Computed values

Formula	Symmetry	System	Method	Remark	Result	observed
NaC	#142	(110) facet, 9.6 Å thin film	HSE06@PBE	-	ionization energy 5.83 eV	-
Lu$_{2}$Si$_{3}$N$_{4}$O$_{3}$	#113	(100) facet, 3.8 Å thin film	PBEsol	-	electron affinity (EA) 2.88 eV	-
InCu3O2	R-3m	-	SevenNet-0 (machine-learned potential)	doubtful: it relaxed to a cell whose proportions differ from the given one's by over 8%	softest optical mode frequency at q = 0 (negative if unstable) 81.50 cm^-1	-
cementite-type Pd$_{3}$P	-	-	r²SCAN	-	cell parameter a 6.054 angstrom; b 7.442 angstrom; cell parameter along the c axis 5.203 angstrom	a = 5.971, b = 7.445, c = 5.166 Å (diffraction, on the paper's own axes)
Hf$_{2}$SSe$_{2}$Te	#6	neutral Se-on-S antisite defect, 24-atom simulation cell, with respect to the elemental phases	r²SCAN	doubtful: it includes the strain energy of another functional's geometry	defect formation energy 0.42 eV	-
hcp Al	#194	-	PBE	-	density of states within about 0.4 eV of the Fermi energy 0.414 states/eV per atom	-
NaO$_{4}$I	#15	N replacing O, 1 in every 16 substituted	PBEsol	doubtful: it relaxed to a cell whose proportions differ from the given one's by over 8%	substitutional energy 4.63 eV	-
PdNb$_{2}$S$_{3}$Se$_{3}$	#8	two-dimensional structure, 2-layer-thick film	rev-vdW-DF2	-	density of states within about 0.2 eV of the Fermi energy 0.188 states/eV per atom	-
C16 Al$_{2}$Cu	-	(100) facet, 9.1 Å thin film	PBE	doubtful	density of states within about 0.2 eV of the Fermi energy 0.396 states/eV per atom	-
Cd2SeTe	R3m	under -2.4% of biaxial strain in the (0001) plane ({111} on the underlying cubic axes)	PBEsol	-	theoretical energy of the lowest unoccupied state relative to the highest occupied state 0.091 eV	-
Sn$_{3}$SeS$_{5}$	#146	two-dimensional structure, 1L	PBE+D3(BJ)	-	E$_{f}$ -0.44 eV atom⁻¹	-
In$_{2}$GaAl$_{2}$P$_{5}$	#160	(11$\bar{2}$0) facet, 4.0 Å thin film	LDA	-	ionization energy 5.90 eV	-
GeSb2Se4	R3m	-	rev-vdW-DF2	-	atomic volume 26.0 Å³/atom	-
InAlN$_{2}$	#156	neutral In-on-Al antisite defect, supercell size: 36 atoms	HSE06@PBE	-	theoretical largest energy gap near the Fermi level 1.987 eV; theoretical energy of the lowest unoccupied state relative to the highest occupied state 1.987 eV	Al0.5In0.5N (alloy, wurtzite, P63mc): optical gap 2.56 eV (film, sputtered on sapphire, degenerate n-type 10^20-10^21 cm-3, Burstein-Moss shifted)
MoRu$_{3}$	#194	neutral missing Ru atom, Mo-rich environment, 24 atoms per supercell	r²SCAN	-	defect formation energy 2.62 eV	-
CsNiCl$_{3}$	#194	-	PBE	-	E$_{f}$ -1.26 eV atom⁻¹	-
willemite-II Si$_{3}$N$_{4}$	-	neutral missing N atom, supercell size: 28 atoms	r²SCAN	-	total spin magnetic moment of the cell 1 μB; largest local magnetic moment (spin contribution) 0.104 μB	-
InBiC3N6	R3c	Si substituting for Bi, 1 in 4	PBEsol	-	cell parameter a 6.314 angstrom; cell parameter along the c axis 28.68 angstrom; mean distance between the dopant and its 6 nearest neighbours 1.894 angstrom; per-atom volume change ΔV/V$_{0}$ -4.837 %	-
ZrTiCoSi2	I-4m2	(100) surface, 7.6 Å film	PBEsol	-	magnetization M 0.15 Bohr magnetons per atom	-
TiO$_{2}$-B	-	(110) facet, 3.6 Å thin film	r²SCAN	-	electron affinity (EA) 4.20 eV	TiO2 (phase not stated): electron affinity 4.8 eV (single crystal, (110) face, derived from measured work function minus bulk Fermi level depth, UPS and conductivity)
Be$_{2}$Zn$_{3}$Se$_{2}$Te$_{3}$	#8	Sb replacing Te (site 2 of 3), 1 in every 9 substituted	LDA	doubtful	total spin magnetic moment of the cell 0.465 μB; largest local magnetic moment (spin contribution) 0.072 μB	-
AgGaO2	I-42d	(110) surface, 7.2 Å film	PBEsol	-	surface energy 1.00 J m-2	-
Al$_{3}$BP$_{4}$	-	two-dimensional structure	PET-OMAD-S+D3(BJ) (machine-learned potential)	-	mean 2D Young's modulus 66.82 N/m	-
Si$_{2}$CGe	#8	(010) facet, 8.5 Å thin film	PET-MAD-S 1.6 (machine-learned potential)	-	surface energy 1.14 J m-2	-
GeSi$_{3}$C$_{3}$Sn	#8	-	PBEsol	-	cell parameter a 12.55 angstrom; b 3.397 angstrom; cell parameter along the c axis 5.891 angstrom; lattice angle β of the conventional cell 116.1 deg	-
FeCo$_{5}$	#10	(001) facet, 12.0 Å thin film	PBEsol	-	theoretical electronic band gap 0.00 eV	-
WC-type NbN	-	(11$\bar{2}$0) facet, 8.9 Å thin film	LDA	-	E$_{vac}$ − E$_{F}$ 3.93 eV	NbN (phase not stated): work function 3.92 eV
SiSn	#8	-	PET-OMat-S (machine-learned potential)	-	atomic volume 27.7 Å³/atom	-
Si$_{2}$As$_{2}$O	#36	(010) facet, 12.6 Å thin film	HSE06@PBE	-	theoretical electronic band gap 1.14 eV	-
AlB$_{3}$P$_{4}$	#12	two-dimensional structure, 1L	optB88-vdW	-	ionization energy 5.78 eV	-
orthorhombic MoGe$_{2}$	-	(001) facet, 8.5 Å thin film	PBE	doubtful: it includes the strain energy of another functional's geometry	surface energy 2.24 J m-2	-
Ge$_{2}$S$_{3}$Se	-	P replacing Se in a sheet, 1 in every 6 substituted	PBEsol	-	cell parameter a 3.366 angstrom; b 5.998 angstrom; thickness between the outermost atoms 3.167 angstrom; mean distance between the dopant and its 3 nearest neighbours 2.449 angstrom; ΔA$_{atom}$/A$_{atom}$ -1.302 %	-